Simulation summary

| Crystal | Symmetry | System | Functional | Remark | Result | measured |
|---|---|---|---|---|---|---|
| PtBaS2 | P4/mbm | - | r2SCAN+rVV10 | - | theoretical band gap 0.98 eV | - |
| RuLaH3 | Pm-3m | - | r2SCAN | - | average volume per atom 10.7 Å³/atom | - |
| LaBi2O4Cl | P4/mmm | - | HSE06 | - | theoretical band gap 2.20 eV | LaBi2O4Cl (P21/c): band gap 2.79 eV (powder, optical absorption edge) |
| TiGa2ZnN4 | P3m1 | - | r2SCAN | - | crystallographic density Dx 5.83 g/cm^3; energy relative to competing phases 44 meV/atom; cohesive energy of the solid 4.69 eV/atom | - |
| LaLuW2N6 | Pc | - | r2SCAN+rVV10 | - | average volume per atom 12.3 Å³/atom | - |
| Mo4Hg2Te3Se5 | Pm | - | r2SCAN+rVV10 | - | ΔHf -0.47 eV/atom | - |
| CsCdAsO4 | Cc | - | r2SCAN | - | theoretical minimum direct energy gap 3.30 eV | - |
| AuLiNa2Te2 | Pmc2_1 | - | G0W0 with spin-orbit coupling | - | theoretical band gap 1.84 eV | - |
| lanthanum copper oxysulfide | P4/nmm | - | r2SCAN+rVV10 | - | average volume per atom 16.6 Å³/atom | volume 17.00 Å³/atom (diffraction) |
| C3N4 | I-42m | - | r2SCAN | without LO-TO splitting | top zone-centre optical mode 1244 cm^-1 | - |
| CaReH8 | Imm2 | - | r2SCAN | - | ΔHf -0.18 eV/atom | - |
| GaAu2Mg | Fm-3m | - | r2SCAN | - | root-mean-square band velocity at EF 12.47 10⁵ m/s | - |
| Ag3NaSe2 | P-3m1 | - | r2SCAN | - | theoretical band gap 1.52 eV | - |
| MgB2C2 | P-3m1 | - | r2SCAN with independent particles and HSE06's gap, where absorption reaches 1 per μm | by direct transitions alone, 1.30 eV above the indirect gap | threshold energy hν for an absorption coefficient of 1 per micron 4.20 eV | - |
| NiThGeSi | Cmcm | wavelength: 633, thickness: 10 | PBEsol, for the best-conducting or the mean polarisation | - | energy of the first plasmon for the polarisation of highest conductivity or averaged over polarisations 15.99 eV | - |
| Hg2AgTe2I | Cmc2_1 | - | r2SCAN | - | average volume per atom 35.9 Å³/atom | - |